Computed values

## Li6CO (P-6m2)
PBEsol results
cell volume per atom: 9.8 Å^3/atom

## alpha-quartz germanium dioxide, -2% (10-10) biaxial strain
rigid-ion Morse (force field) results
cell volume per atom: 16.0 Å^3/atom
experiment: unstrained GeO2 (P3221): volume 13.53 Å³/atom (diffraction)